Computed values

## LuBSe3 (R-3c, No. 167)
DFT-LDA results
remark: doubtful
electron effective mass m*: 0.51 m_0

## delafossite CuGaO2 (R-3m), +2.4% uniaxial strain along [0001]
GGA-PBEsol results
electron effective mass m*: 0.44 m_0

## alpha-GeTe (R3m), +2% biaxial strain in the (0001) plane
r2SCAN meta-GGA results
electron effective mass m*: 0.22 m_0

## AlBNP (P3m1), +1% uniaxial strain along [11-20]
rSCAN results
electron effective mass m*: 0.42 m_0

## MgZnO2 (P4/mmm, No. 123), +2.4% biaxial strain in the (001) plane, other dimensions held
AM05 results
electron effective mass m*: 0.22 m_0

## beta-cristobalite SiO2 (I-42d, No. 122)
DFT-LDA results
electron effective mass m*: 0.55 m_0
experimental value: SiO2 (amorphous): electron mass = 0.5 m_e (film, tunnelling effective mass, thermally grown thin oxide, Fowler-Nordheim tunnelling)

## Al2AsSb (P-4m2, No. 115), at 3 GPa
r2SCAN meta-GGA results
electron effective mass m*: 0.22 m_0

## cubic Na2S, at 4 GPa
GGA-PBE results
electron effective mass m*: 0.29 m_0

## rutile SnO2, +1.5% biaxial strain in the (001) plane
GGA-PBE results
electron effective mass m*: 0.16 m_0
experimental value: unstrained SnO2 (P42/mnm): electron mass = 0.3 m_e (density-of-states)

## InAlN2 (R-3m, No. 166), +1.12% shear strain between [1-100] and [0001]
DFT-LDA results
electron effective mass m*: 0.33 m_0

## CaSiF6 (Fm-3m, No. 225)
GLLB-SC results
electron effective mass m*: 0.69 m_0

## wurtzite ZnS (P63mc), -2% uniaxial strain along [0001]
vdW-DF results
electron effective mass m*: 0.17 m_0
experimental value: unstrained ZnS (P63mc): electron mass = 0.28 m_e (experimental value quoted from Madelung's 1992 compilation)